Calculated properties

formula, space group, case, theory, calculated electronic band gap [eV], experimental value
NiAs-type magnesium sulphide, -, -, DFT-HSE06, 4.44, -
BaCaAg4Si4, Cmmm, -, DFT-HSE06, 0.00, -
AlAsO4 (aluminium arsenate), "Cmcm, #63", -, evGW0@r²SCAN, 6.45, -
β-indium monoselenide, -, +0.5% [11-20] uniaxial strain, r²SCAN+D3(BJ), 0.84, "unstrained InSe (P63/mmc): band gap 1.34 eV (12 K, photoluminescence)"
PdNiIn2, "Fm-3m, #225", -, DFT-HSE06, 0.00, -
MgHfZnGa, Pmmm, +0.75% biaxial strain in the (010) plane, DFT-HSE06, 0.00, -
MgZnSe2, P-4m2, +1.5% shear strain between [100] and [001], PBEsol+D3(BJ), 1.97, -
Zr2TiVN4, "P3m1, #156", -, DFT-r2SCAN, 0.00, -
SrRh2Sn2, "I4/mmm, #139", at the lattice parameters of SrAg2Sn2, TM, 0.00, -
AgYS2, I41/amd, -, DSH, 2.19, -
Sc2S2Se, Immm, -1% uniaxial strain along [001], DFT-HSE06, 2.14, -
MgCd2HgTe4, Pm, at 4 GPa, PBEsol+SOC, 0.39, -
PdV, "Pm-3m, #221", -, DFT-HSE06, 0.00, -
AlZn3GaSe6, "R3m, #160", -, r²SCAN+D3(BJ), 0.00, -
RbHgBiBr6, P312, -, DFT-PBEsol, 2.47, -
Ca3Al, Pm-3m, -, DFT-r2SCAN, 0.00, -
Li2CdI4, "I-42m, #121", -, DFT-HSE06, 4.10, -
Mg3ZnCd, Imm2, at 0.5 GPa, DFT (LDA), 0.00, -
α-tin, -, -1.2% equibiaxial strain in (001), DFT-r2SCAN, 0.00, "unstrained Sn (α, Fd-3m): band gap 0.0 eV (0 K)"
Al5P3Sb2, I-4m2, -, DFT-HSE06, 1.53, -
3R-InCuO2, -, -, SG4, 0.34, -
InNbO4 (indium niobate), "F-43m, #216", at the lattice parameters of YNbO4, DFT-HSE06, 5.56, -
RbCdIrI2Br2Cl2, "P1, #1", -, DFT (LDA), 1.63, -
GaTaO4, Cmmm, +3% uniaxial strain along [100], QSGW, 4.54, "unstrained GaTaO4 (P2/c): band gap 4.61 eV (powder, diffuse reflectance)"